compound & symmetry & method & result & experimental value \\
\hline
delafossite CuGaO2 & R-3m & B3LYP & lattice constant a 3.017 Å; lattice constant c 17.242 Å & a = 2.977, c = 17.171 Å (delafossite) \\
Sn₄As₃ & R3̄m & MS2 & lattice constant a 4.105 Å; lattice constant c 36.220 Å & a = 4.09, c = 36.06 Å (laitakarite type) \\
rock salt tin telluride & - & HSE06+D3 & lattice constant a 6.235 Å & a = 6.298 Å (cubic) \\
C15 Laves phase CeIr₂ & - & rVV10 & lattice constant a 7.712 Å & a = 7.571 Å (C15 Cu2Mg type) \\
V₅Ge₃ & I4/mcm & RPBE & lattice constant a 9.643 Å; lattice constant c 4.882 Å & a = 9.566, c = 4.841 Å (polycrystal, powder X-ray diffraction) \\
TaNi₃ & P2₁/m & r²SCAN & lattice constant a 4.500 Å; lattice constant b 5.073 Å; lattice constant c 8.562 Å; cell angle β 100.86 degrees & a = 4.532, b = 5.125, c = 8.632 Å (quoted cell, on the paper's own axes) \\
perovskite potassium magnesium fluoride & Pm3̄m & RPBE & lattice constant a 4.138 Å & a = 4.01 Å (E2_1 (perovskite type)) \\
molybdenum diiodide & Cmce & vdW-DF2 & lattice constant a 16.449 Å; lattice constant b 13.083 Å; lattice constant c 13.105 Å & a = 15.803, b = 12.562, c = 12.562 Å (diffraction, on the paper's own axes) \\
vacancy-ordered double perovskite rubidium hexabromostannate & - & optB88-vdW & lattice constant a 10.659 Å & a = 10.6 Å (J1_1 (K2PtCl6 type), diffraction) \\
Ba₄Ag₃Ge₂₀ & Pm3̄n & DFT-LDA & lattice constant a 10.689 Å & a = 10.847 Å (clathrate type I, 298 K) \\
spinel cadmium chromium selenide & - & vdW-DF3-opt2 & lattice constant a 10.766 Å & a = 10.755 Å (spinel) \\
neodymium hexaboride & Pm3̄m & r2SCAN-L & lattice constant a 4.128 Å & a = 4.128 Å (cubic) \\
orthorhombic perovskite lanthanum indate & - & vdW-DF2 & lattice constant a 6.123 Å; lattice constant b 8.481 Å; lattice constant c 5.875 Å & a = 5.941, b = 8.219, c = 5.725 Å (orthorhombic perovskite, single crystal, Pnma setting, on the paper's own axes) \\
Li₂In₂SiSe₆ & Cc & PBE0 & lattice constant a 12.750 Å; lattice constant b 7.471 Å; lattice constant c 12.698 Å; cell angle β 109.70 degrees & a = 12.621, b = 7.379, c = 12.58 Å (single crystal, 296 K, single-crystal diffraction, on the paper's own axes) \\
rhenium trichloride & R3̄m & PBE+D3 & lattice constant a 10.227 Å; lattice constant c 20.533 Å & a = 10.27, c = 20.37 Å \\
rock salt rubidium bromide & Fm3̄m & r2SCAN+rVV10 & lattice constant a 6.847 Å & a = 6.85 Å (rock-salt, 298 K) \\
K4Ge(P2S6)2 & C2/c & DFT-LDA & lattice constant a 11.521 Å; lattice constant b 7.576 Å; lattice constant c 22.695 Å; cell angle β 98.95 degrees & - \\
MnGeAs2 & I-42d & r²SCAN & lattice constant a 5.823 Å; lattice constant c 11.066 Å & - \\
half-Heusler MnNiSb & - & BLYP & lattice constant a 6.021 Å & a = 5.93 Å (half-Heusler) \\
MnGeO3 & Pbca & GGA-PBEsol & lattice constant a 5.446 Å; lattice constant b 19.236 Å; lattice constant c 9.233 Å & a = 5.437, b = 19.245, c = 9.228 Å (diffraction, on the paper's own axes) \\
perovskite potassium tantalate & - & r²SCAN & lattice constant a 3.990 Å & a = 3.989 Å (perovskite) \\
Cr23C6 & Fm-3m & SCAN & lattice constant a 10.594 Å & a = 10.625 Å (cubic, reaction layer in SiC/Cr diffusion bond, X-ray diffraction) \\
chromium germanium carbide MAX phase & - & AM05 & lattice constant a 2.890 Å; lattice constant c 11.900 Å & a = 2.954, c = 12.08 Å (MAX phase) \\
praseodymium calcium oxyborate & Cm & B3LYP & lattice constant a 8.206 Å; lattice constant b 16.187 Å; lattice constant c 3.642 Å; cell angle β 101.41 degrees & a = 8.135, b = 16.067, c = 3.602 Å (295 K, powder XRD, on the paper's own axes) \\